| Formula | Space group | Case | observed | Functional | Calculated bandgap energy [eV] |
|---|---|---|---|---|---|
| LiBeAs | P4/nmm, #129 | (100) in-plane biaxial strain of -3% | - | GW (G0W0@PBE) | 1.34 |
| TaPd3 | Pmmn, #59 | - | - | HSE06 | 0.00 |
| calcium indium oxide | Cmcm, #63 | at the lattice parameters of CaSc2O4 | unstrained CaIn2O4 (orthorhombic, Pnma): band gap 3.88 eV (powder, diffuse reflectance) | r²SCAN+D3(BJ) | 2.81 |
| YFAt2 | Cm, #8 | - | - | BEEF-vdW | 2.15 |